HSE06+D3 gives HgBaSiTe4 (space group I-4) a formation energy of -0.70 eV atom⁻¹.
r2SCAN predicts that Mn2PrNaSe4 (space group Imma) (remark: 4f moments left out) has a maximum local magnetic moment of 4.47 Bohr magnetons, a saturation magnetization of 0.00 T and a min(E_non-FM) − EFM of -7 meV per magnetic atom.
r2SCAN gives Li7CuF9 (space group Cm) an average volume per atom of 8.9 Å³ per atom.
HSE06 gives Bi2Y6Se5S7 (space group Pm) a theoretical band gap of 2.41 eV.
In experiments on SnTi2 (P63/mmc), the volume is 17.81 Å³/atom (diffraction). PBE predicts that SnTi2 (space group P6_3/mmc) has an average volume per atom of 18.4 Å³ per atom.
PBEsol+DMFT at 600 K predicts that LaMnO(BO3) (space group Pnma) (double counting: following, kelvin: 600) has a smaller of the magnetic-ion shares of the valence and conduction band edge states in DMFT, taken as 0 when no gap exists or a wide band sets it of 1 %.
Experiment gives BaBrF (P4/nmm) a band gap of 8.3 eV (excitation spectrum threshold). PBE0 gives matlockite-type barium fluorobromide (space group P4/nmm) a bandgap calculated with the PBE0 hybrid functional of 6.82 eV.
r²SCAN+rVV10 gives BaSbO5H3 (space group P1) a formation energy of -1.75 eV atom⁻¹.
PBE predicts that TiMnSr2O6 (space group Fm-3m) has a theoretical minimum direct energy gap of 1.24 eV.
r²SCAN+rVV10 gives Pb2La6C (space group Fm-3m) an average volume per atom of 30.0 Å³ per atom.
HSE06 predicts that LiBiS2 (space group R-3m) has a theoretical band gap of 2.02 eV.
r2SCAN predicts that Cs3OCl (space group Cmcm) has a net spin moment of 0.00 μB/atom.
r2SCAN predicts that Cu3K2O4 (space group C2/m) (remark: the magnetic order is undecided) has a maximum local magnetic moment of 0.42 Bohr magnetons, a saturation magnetization of 0.06 T, a modulus of the electron spin polarization P(EF) of 52 % and a min(E_non-FM) − EFM of 0.0 meV per magnetic atom.
r²SCAN+D4 predicts that HS2O3Cl3 (space group P-1) has a formation energy of -0.60 eV atom⁻¹.
r²SCAN+U gives VMnNaO4 (space group P-3) a mass per unit volume of 3.32 g cm⁻³.
PBE gives Mg7Gd (space group Cmcm) a formation energy of -0.04 eV atom⁻¹.